First-principles data

Formula & Symmetry & System & Method & Remark & Atomic volume [Å³ per atom] & observed \\
\hline
SrB2PtO6 & R-3 & -2.4% biaxial strain in the (0001) plane & HSE06 hybrid DFT & - & 11 & - \\
CsRbTeSe & P3m1 & - & GGA-PBEsol & - & 43 & - \\
ordered Cd$_{0.75}$Zn$_{0.25}$S$_{0.5}$Te$_{0.5}$ & Pmm2 & - & PET-MAD-S 1.6 (machine-learned potential) & - & 28 & - \\
Au$_6$PNbS$_8$ & P$\bar{4}$m2 & - & GGA-PBEsol & - & 27 & - \\
Ru & - & -1.5% axial strain in the [11$\bar{2}$0] direction & r2SCAN meta-GGA & - & 13 & unstrained Ru (P63/mmc): volume 13.55 Å³/atom (diffraction) \\
Zr$_4$NiGa intermetallic & P4/mcc & at 12 GPa & r2SCAN meta-GGA & - & 18 & - \\
Al$_5$AsSe$_4$ & Immm & - & MACE-MPA-0 (machine-learned potential) & - & 20 & - \\
yttrium tin nitride YSn$_2$N$_3$ & I4/mmm & - & PET-OMAD-S (machine-learned potential) & - & 14 & - \\
VCu$_8$ intermetallic & I4/mmm & +3% axial strain in the [001] direction & GGA-PBEsol & not the ground state & 12 & - \\
Sb8Se5STe6 & Cm & - & r²SCAN+D3(BJ) & - & 30 & - \\
NbRu$_2$Al$_3$ intermetallic & P4/mmm & - & r2SCAN meta-GGA & - & 14 & - \\
vanadium aluminum carbide V$_5$Al$_2$C$_3$ & R$\bar{3}$m & - & r2SCAN meta-GGA & - & 11 & - \\